{"formula": "intermetallic WMoCuAl5", "sg": "P4/mmm, tetragonal", "xc": "PET-OMat-S (machine-learned potential)", "remark": "without LO-TO splitting", "highest Γ-point phonon frequency [1/cm]": 382}
{"formula": "intermetallic NbRuRhAl", "sg": "P4mm, tetragonal", "xc": "PET-OMat-S (machine-learned potential)", "remark": "without LO-TO splitting", "highest Γ-point phonon frequency [1/cm]": 341}
{"formula": "magnesium calcium oxide (MgCaO2)", "sg": "R-3m, rhombohedral", "xc": "PBEsol", "remark": "without LO-TO splitting", "highest Γ-point phonon frequency [1/cm]": 513}
{"formula": "fluorite-type LuH2", "xc": "PBEsol", "remark": "without LO-TO splitting", "highest Γ-point phonon frequency [1/cm]": 1204, "measured": "highest zone-centre phonon = 1200 cm⁻¹ (powder, Raman spectroscopy)"}
{"formula": "antifluorite Na2Se", "sg": "Fm-3m", "xc": "PBEsol", "remark": "without LO-TO splitting", "highest Γ-point phonon frequency [1/cm]": 177}
{"formula": "intermetallic CuMgPdSn", "sg": "F-43m, cubic", "xc": "LDA", "remark": "without LO-TO splitting", "highest Γ-point phonon frequency [1/cm]": 249}
{"formula": "palladium sulfide (PdS)", "sg": "P63/mmc, hexagonal", "case": "on the lattice of NiS", "xc": "PBEsol", "remark": "without LO-TO splitting", "highest Γ-point phonon frequency [1/cm]": 360, "measured": "unstrained PdS (tetragonal PdS, P42/m): highest zone-centre phonon = 400.1 cm⁻¹ (ceramic, 10 K, Raman scattering)"}
{"formula": "intermetallic AgCuSn2", "sg": "P-3m1, trigonal", "xc": "MACE-MPA-0 (machine-learned potential)", "remark": "without LO-TO splitting", "highest Γ-point phonon frequency [1/cm]": 164}